According to DFT-r2SCAN, ClCo2N [P3m1, No. 156] has a total magnetic moment per atom of 1.0 μB/atom.
At the DFT (LDA) level, PdNi [Pmmn] (spins alternating (010) planes) shows a total magnetic moment per atom of 0.0 μB/atom.
At the DFT-PBE level, C5Ta2V3 [P-6m2, No. 187] (on the lattice of Ta2Nb3C5) shows a total magnetic moment per atom of 0.3 μB/atom.
According to DFT-r2SCAN, NaO12Sr4V3 [Im-3m, No. 229] has a total magnetic moment per atom of 0.0 μB/atom.
According to DFT-PBEsol, Fe5Ni [Cmmm] (+0.5% uniaxial strain along [100]) has a total magnetic moment per atom of 1.9 μB/atom.
At the DFT-HSE06 level, α-manganese monotelluride (-2% biaxial strain in the (0001) plane) shows a total magnetic moment per atom of 0.0 μB/atom.
According to PBE+U, CuF7MnSr [C2, No. 5] has a total magnetic moment per atom of 0.3 μB/atom.
According to LDA+SOC, fcc cobalt metal has a total magnetic moment per atom of 1.6 μB/atom. When it is measured, the net moment is 1.75 μB/atom (extrapolated to 0 K, by extrapolation from cubic alloys).
At the HSEsol level, CdI2-type iron dibromide shows a total magnetic moment per atom of 1.3 μB/atom. When it is measured, the saturation moment per atom is 1.416 μB (in a saturating field, 4.2 K, magnetization above the metamagnetic transition at 3.15 T).
According to vdW-DF-cx, Co2CuNi [Imm2, No. 44] (+3.6% shear strain between [100] and [010]) has a total magnetic moment per atom of 0.9 μB/atom.
At the DFT-PBE level, FeNi3B3 [Cc] (+0.8% biaxial strain in the (001) plane) shows a total magnetic moment per atom of 0.2 μB/atom.
According to DFT (LDA), copper chromium disulfide [R3m, No. 160] (+3% biaxial strain in the (0001) plane) has a total magnetic moment per atom of 0.7 μB/atom.
According to PW91, Co2NiPd [Cmmm, No. 65] has a total magnetic moment per atom of 1.1 μB/atom.
According to DFT-PBEsol, LuDyFe4 [F-43m] (+1.2% biaxial strain in the (001) plane) has a total magnetic moment per atom of 0.1 μB/atom.
At the DFT-r2SCAN level, Ce3Sn [Pm-3m] shows a total magnetic moment per atom of 1.2 μB/atom.
According to DFT-HSE06, Ca2Mn2N [P4/mmm, No. 123] (+1% biaxial strain in the (001) plane) has a total magnetic moment per atom of 0.0 μB/atom.
At the DFT (LDA) level, CrSnF6 [R-3] (on the lattice of CuSnF6) shows a total magnetic moment per atom of 0.4 μB/atom.
At the SCAN level, O8Ti2VW [C222, No. 21] (+2.4% uniaxial strain along [010]) shows a total magnetic moment per atom of 0.2 μB/atom.
According to DFT-r2SCAN, PtNiCu2 [Cm] (remark: doubtful) has a total magnetic moment per atom of 0.2 μB/atom.
At the PBE+U level, AgMnO6V2 [Cmcm, No. 63] shows a total magnetic moment per atom of 0.6 μB/atom.
According to DFT-PBE, Co6Ge3Si3Ti [P3m1, No. 156] has a total magnetic moment per atom of 0.0 μB/atom.
According to DFT-r2SCAN, Ca4CoCr6O16 [I-4m2, No. 119] has a total magnetic moment per atom of 0.2 μB/atom.
According to DFT-r2SCAN, Mn2O8SSe [Amm2, No. 38] (-1% biaxial strain in the (001) plane) has a total magnetic moment per atom of 0.8 μB/atom.
At the DFT-PBE level, FeNi4Pt2 [R-3m, No. 166] (-0.8% biaxial strain in the (0001) plane) shows a total magnetic moment per atom of 0.9 μB/atom.